* YbCoIn2 (space group Cmcm): MACE-MPA-0 (machine-learned potential) volume 21.7 Å³/atom
* C22H16N2 (space group P2_1/c), at p = 1 GPa: HSE06+D3 volume 9.4 Å³/atom [experimental value: C22H16N2 (P21/c) at ambient pressure: volume = 10.29 Å³/atom (120 K, diffraction)]
* ZnMg4Se2Te3 (space group C2/m): PET-OMat-S (machine-learned potential) volume 24.7 Å³/atom
* HfSn2SSe5 (space group P3m1): r²SCAN+D3(BJ) volume 25.4 Å³/atom